Compound; Space group; Case; Method; Remark; Result; expt.
chlorargyrite (AgCl); -; -; HSE06@PBE; -; calculated band gap Eg 2.4 eV; band gap 3.0 eV
ZrFe6SiGe5; P-6m2; -; PBEsol; -; mean atomic volume 13 Å^3/atom; -
Sn3SiGe4; Amm2; -; MACE-MPA-0 (machine-learned potential); -; enthalpy of formation 0.2 eV atom⁻¹; -
Sb2Se25; C2; middle pair; PBE; doubtful: it includes the strain energy of another functional's geometry; pair binding energy (negative = bound) -0.108 eV; -
CsO3Cl; P21/m; substitutional selenium on the chlorine site, 25% Se substitution; PBE0@PBE; -; "calculated largest gap near EF 4.864 eV; calculated energy separation between the highest filled and lowest empty states 2.952 eV; net spin magnetic moment per cell 1 μ_B; largest single-site spin moment (m_max) 0.145 μ_B"; -
ScAl3N4; Pm-3m; neutral nitrogen vacancy (next to 6 Al), 32-atom simulation cell, with respect to the elemental phases; SevenNet-l3i5 (machine-learned potential); -; E_f 4.9 eV; -
GeBi2Te4; R-3m; substitutional lead on the bismuth site, 1/8 substitution; PET-OMat-S (machine-learned potential); doubtful: it includes the strain energy of another functional's geometry; substitutional energy -0.2 eV; -
HfZrO4; I41/a; (1 1 0)-oriented surface, thickness t = 5.4 Å; PBEsol; -; electron affinity χ 2.4 eV; -
Ba3ZrSnO7; I4mm; neutral oxygen vacancy (next to 1 Sn and 1 Zr), 24-atom simulation cell, with respect to the elemental phases; PBEsol; -; E_f 4.7 eV; -
α-ThSi2-type SrSi2; -; neutral strontium vacancy, Sr-rich case, periodic cell with 30 atoms; SevenNet-0 (machine-learned potential); -; E_f 2.2 eV; -
Cu; -; (1 1 0)-oriented surface, thickness t = 7.6 Å; PBEsol+D3(BJ); doubtful: it includes the strain energy of another functional's geometry; E_surf 2.9 J/m²; Cu (Fm-3m): mean surface energy 1.65 J/m² (solid-vapor)
InGaSeTe; P3m1; -; LDA; -; mean atomic volume 28 Å^3/atom; -
TiVSi2; Immm; (1 0 0)-oriented surface, thickness t = 6.8 Å; PBEsol; -; E_surf 2.0 J/m²; -
GeSi2C2Sn; P3m1; substitutional nitrogen on the carbon site (next to 3 Si and 1 Sn), 1/8 substitution; PBEsol; -; density of states within about 0.4 eV of the Fermi energy 0.112 states/eV per atom; -
HfVN2; P-6m2; (11-20) surface, 7.4 Å film; PBE; -; E_surf 2.0 J/m²; -
RuCuAl4; P4/mmm; -; PBEsol; without LO-TO splitting; maximum zone-center phonon frequency (no LO-TO splitting) 316 cm^-1; -
CaFI; P63/mmc; (11-20) surface, 11.0 Å film; PBE; -; electron affinity χ 2.1 eV; -
BSbO4; I41/amd; (1 1 0)-oriented surface, thickness t = 8.9 Å; r2SCAN; -; ionization potential 8.5 eV; -
tetragonal WSi2; -; substitutional nickel on the silicon site, 25% Ni-doped, under -3.6% (001) epitaxial strain; MS2; -; density of states within about 0.4 eV of the Fermi energy 0.744 states/eV per atom; -
ZnCr2O4; I41/amd; -; r²SCAN+rVV10; -; largest single-site spin moment (m_max) 2.403 μ_B; -
CoB; Pnma; (1 0 0)-oriented surface, thickness t = 7.6 Å; LDA; -; work function φ 4.3 eV; -
Sr3HfTa2O9; Cmmm; -; MACE-MPA-0 (machine-learned potential); -; Debye temperature from elastic constants 431.8 K; -
Sb2Cl3I3; P31m; -; LDA; -; mean atomic volume 33 Å^3/atom; -
α-Ti; P63/mmc; (0001) surface, 11.5 Å film; PBEsol; -; work function φ 4.6 eV; work function 4.45 eV ((0001) face)